DFT-r2SCAN predicts that Rb2SrBr4 (C2) has a net magnetization of 0.00 μB/atom.
r2SCAN+D4 predicts that the tetragonal ThSbCl(0 0 1) surface (P4/nmm, #129) (alternative slab cut) has a vacuum work function of 5.15 eV.
r2SCAN+rVV10 gives ThGa2 (I41/amd) a heat of formation of -0.75 eV atom⁻¹. Experimentally, it has a formation enthalpy of -165.3 kJ/mol (298.15 K, high-temperature gallium solution calorimetry).
PBE activation and segregation energies in a Korhonen-type stress, solute and void model predicts that Cu with 0.185% In, 57 nm grains and Σ5(310) boundaries has a log10 of the time-to-failure (TTF) in h of 3.57.
DFT-r2SCAN gives hexagonal AuPt₂Cs (P6₃/mmc, #194) a volume per atom of 29.1 Å^3/atom.
r2SCAN+rVV10 predicts that monoclinic CoRbS₂ (C2/c, #15) has a heat of formation of -0.83 eV atom⁻¹.
PBE hop and exchange barriers with kinetic Monte Carlo predicts that Pd deposited on Rh(100) at 363 K and 0.001 ML/s has a fraction of atoms intermixed into the seed by exchange of 0.0 %.
DFT-r2SCAN gives the monoclinic PtLa₂CaGe₂(1 0 0) surface (C2/m, #12) a vacuum work function of 2.42 eV.
r2SCAN+rVV10 gives the cubic TlPt₃(1 1 0) surface (Pm-3m, #221) a vacuum work function of 4.61 eV.
r2SCAN+rVV10 gives tetragonal SnPbF₈ (I-4, #82) a heat of formation of -2.38 eV atom⁻¹.
PBE predicts that TiN on 1.8 nm HfO2 and 0.5 nm SiO2, oxygen plane with 3 N has a Vth of -0.00207 V, a sheet carrier concentration in the channel of 13.5 10¹²/cm², an effective metal work function of 4.19 eV and a work of separation of 6.93 J m⁻².
DFT-r2SCAN predicts that hexagonal Ir₂Re₂B₅ (P6₃/mmc, #194) has a theoretical density of 14.81 g cm⁻³, an energy relative to competing phases of 73 meV per atom, a cohesion energy of 7.01 eV atom⁻¹ and a N(E_F) of 0.34 per eV per atom.
r2SCAN+rVV10, with faces that a learned potential relaxed and DFT didn't predicts that tetragonal Hf₂Si₂TeS (P4mm, #99) (face: (0 0 1)) has a formation energy of a 5 nm nanoparticle from MLIP-relaxed slabs (no DFT relaxation) of -0.862 eV atom⁻¹.
DFT-PBEsol gives AlGaPAs grown cation layer first on SiGe₃ strained by −1.2%, with As–Zn pairs incorporated an absolute barrier strain of 0.241 %.
r2SCAN+rVV10 predicts that LiBiCr2O8 (R3) has a computed energy band gap of 2.29 eV.
r2SCAN+rVV10 predicts that rhombohedral ScTbCl₆ (R-3, #148) has a volume per atom of 25.6 Å^3/atom.